monoclinic LaGa2Br5 (C2/c, monoclinic) by r²SCAN+rVV10 -> cell volume per atom 34 Å3/atom
tetragonal Hf3Pt12Al (P4/mmm, tetragonal) by r²SCAN -> cell volume per atom 16 Å3/atom
tetragonal FeVO4 (I-4, tetragonal) by r²SCAN+U -> cell volume per atom 22 Å3/atom [lab value: FeVO4 (Cmcm): volume 11.86 Å³/atom (diffraction)]
monoclinic NaYbP2O7 (P21/c, monoclinic) by r²SCAN -> cell volume per atom 14 Å3/atom [lab value: volume 13.67 Å³/atom (293 K, diffraction)]
Pb3VBr8 (R-3m) by r²SCAN+U+rVV10 -> cell volume per atom 33 Å3/atom
monoclinic KTl2TmF6 (P21/c, monoclinic) by r²SCAN -> cell volume per atom 19 Å3/atom
Sc5Au2 (Ibam) by r²SCAN -> cell volume per atom 22 Å3/atom
tetragonal NaCa2C3H (P4/mbm, tetragonal) by r²SCAN -> cell volume per atom 13 Å3/atom
tetragonal Cs2KTaTe4 (I-42m, tetragonal) by r²SCAN+rVV10 -> cell volume per atom 44 Å3/atom
orthorhombic Y3CSb (Cmcm, orthorhombic) by r²SCAN -> cell volume per atom 24 Å3/atom
rhombohedral Ca2CuO2Cl (R-3m, rhombohedral) by r²SCAN -> cell volume per atom 18 Å3/atom
monoclinic Na2AgNiF6 (P21/c, monoclinic) by r²SCAN+U -> cell volume per atom 13 Å3/atom
Ni2Al9 (P21/c) by r²SCAN -> cell volume per atom 15 Å3/atom
hexagonal Y6WBi2 (P-62m, hexagonal) by r²SCAN+rVV10 -> cell volume per atom 29 Å3/atom
triclinic C15H13NO2 (P-1, triclinic) by r²SCAN+rVV10 -> cell volume per atom 9 Å3/atom
Tb3CuSnSe7 (P63) by r²SCAN -> cell volume per atom 24 Å3/atom
monoclinic RuIr2Te6 (C2/m, monoclinic) by r²SCAN -> cell volume per atom 24 Å3/atom
Y2Pd8As (P4/mmm) by r²SCAN -> cell volume per atom 17 Å3/atom
Li2AgTcF8 (Cmmm) by r²SCAN -> cell volume per atom 12 Å3/atom
C14H8N2O6U (P-1) by r²SCAN+rVV10 -> cell volume per atom 11 Å3/atom [lab value: volume 11.43 Å³/atom (293 K, diffraction)]
monoclinic K3Sm2AcTe6 (C2/m, monoclinic) by r²SCAN+rVV10 -> cell volume per atom 38 Å3/atom
monoclinic Fe2CoNi8 (C2/m, monoclinic) by r²SCAN -> cell volume per atom 11 Å3/atom
rhombohedral K3CeCl6 (R-3, rhombohedral) by r²SCAN+U -> cell volume per atom 36 Å3/atom
GaSi2Te6 (C2/c) by r²SCAN+rVV10 -> cell volume per atom 33 Å3/atom